Within HSE, PbLa₂S₄ in I-42d, #122 is found to have a calculated band gap of 2.79 eV.
Within Boltzmann equation in r²SCAN, with Zn's mass set to 40, chalcopyrite ZnGeN₂ (temperature: 300, mass of: Zn, mass: 40.0) is found to have an average lattice thermal conductivity at 300 K (BTE, r2SCAN) with the atomic mass of one element changed of 79.00 W/m·K, a largest eigenvalue of κ_lat (r2SCAN, phonon BTE, T = 300 K, one element's mass altered) of 89.48 W/m·K, a r2SCAN BTE phonon thermal conductivity κph in the direction of poorest heat conduction at 300 K, with one element assigned a different mass of 73.76 W/m·K, a r2SCAN-BTE phonon thermal conductivity anisotropy factor (highest/lowest direction) at 300 K after changing the atomic mass of one element of 1.21, a mean phonon thermal conductivity of the isotopically pure crystal at 300 K from the Boltzmann transport equation in r2SCAN, with the mass of one element altered of 86.89 W/m·K and a mean relative phonon linewidth at 300 K (BTE, r2SCAN, one element's mass changed) of 0.65 %.
SnSe in Cmc2₁, #36 was studied in HSE, where its magnetic moment per atom equals 0.00 μB per atom.
Within rev-vdW-DF2, (SOF3)(BF4) in P3m1 is found to have a calculated density of 1.68 g/cm3 and a formation energy with respect to competing phases of 124 meV per atom.
Bi5Ir2O12 in C2/m was studied in r²SCAN (remark: only rough, in a semimetal), where its ratio of the second-largest to the largest principal plasma energy equals 0.59.
B1 YbTe was studied in HSE06 with spin-orbit coupling where it matters, at 300 K, where its HSE06 hole DOS mass equals 1.70 m_e.
Within r²SCAN, the (001) surface of GaAl3P2S3 in P21 is found to have a surface energy σ of 0.65 J/m2.
the (111) half-Heusler TaCoSn surface (non-spin-polarized) was studied in r²SCAN+rVV10 (remark: may be polar), where its surface energy σ equals 2.57 J/m2.
Sr₃LaSi₈ in P-4m2, #115 was studied in r²SCAN, where its atomic volume equals 22.6 Å³/atom.
Within HSEsol, KYSnS₄ in P-1, #2 is found to have a calculated minimum vertical gap between the valence and conduction bands of 2.70 eV, a calculated E_gap with SO coupling of 2.52 eV, a calculated density of 3.24 g/cm3 and a formation energy with respect to competing phases of 16 meV per atom.
Sb₂Te in P-3m1, #164 was studied in r²SCAN+rVV10, where its G-modulus equals 14 GPa and its elastic modulus (E) equals 40 GPa.
double perovskite Cs2AgGaBr6 in Fm-3m was studied in r²SCAN+rVV10, where its calculated band gap equals 0.43 eV.
Within r²SCAN, K₂BaO in P4/nmm, #129 is found to have a magnetic moment per atom of 0.00 μB per atom.
LiNi₂O₄ in I4₁/amd, #141 was studied in r²SCAN+U, where its calculated band gap equals 0.00 eV.
Within Boltzmann equation in the hybrid HSE06, macedonite (PbTiO₃) (temperature: 300) is found to have a direction-averaged lattice thermal conductivity κ_lat at 300 K from the HSE06 phonon BTE of 5.20 W/m·K, a LTC in the most thermally resistive direction at 300 K from the phonon Boltzmann equation at the HSE06 level of 3.35 W/m·K, a ratio of largest to smallest principal lattice thermal conductivity at 300 K from the phonon Boltzmann equation at the HSE06 level of 1.82, an average phonon linewidth-to-frequency ratio at 300 K from the Boltzmann transport equation with HSE06 of 3.74 % and a HSE06 BTE fraction of phonon thermal conductivity arising from intermode tunneling at 300 K of 6.99 %. Experiment gives PbTiO3 (P4mm) a thermal conductivity of 5.03 W/(m K) (300 K).
Within r²SCAN, from the Fermi surface, Mn2FeAg2 in P4/nmm is found to have a mean plasma energy ħω_p of 3.73 eV.